Benchmark for NaBeSb (P63/mmc)

Lattice constant a: calculated: DFT-PBEsol 4.14 Å; DFT-r2SCAN 4.159 Å; DFT-HSE06 4.142 Å | expt.: 4.144 Å (single crystal, powder and single-crystal diffraction)
Lattice constant c: calculated: DFT-r2SCAN 9.271 Å; DFT-PBEsol 9.168 Å; DFT-HSE06 9.318 Å | expt.: 9.32 Å (Ni2In type, X-ray diffraction)
Volume: calculated: DFT-HSE06 23.07 Å³/atom; r²SCANh 23.09 Å³/atom; r²SCAN+rVV10 22.74 Å³/atom; r²SCAN+D3(BJ) 22.38 Å³/atom; PET-OMat-S+D3(BJ) (machine-learned potential) 21.8 Å³/atom; BEEF-vdW 23.59 Å³/atom; SevenNet-0+D3(BJ) (machine-learned potential) 22.03 Å³/atom; DFT (LDA) 21.64 Å³/atom; DFT-PBE 23.45 Å³/atom; DFT-r2SCAN 23.12 Å³/atom; DFT-PBEsol 22.69 Å³/atom; MS2 22.83 Å³/atom; PET-MAD-S 1.6 (machine-learned potential) 23.14 Å³/atom; PBEsol+D3 21.88 Å³/atom | expt.: 23.10 Å³/atom (diffraction)
Density: calculated: HSEsol 3.76 g/cm³; DFT-PBE 3.63 g/cm³; DFT-HSE06 3.69 g/cm³; r²SCANh 3.69 g/cm³; DFT-PBEsol 3.752 g/cm³; r²SCAN+rVV10 3.74 g/cm³; DFT-r2SCAN 3.68 g/cm³ | expt.: 3.71 g/cm³ (Ni2In type, directly measured density)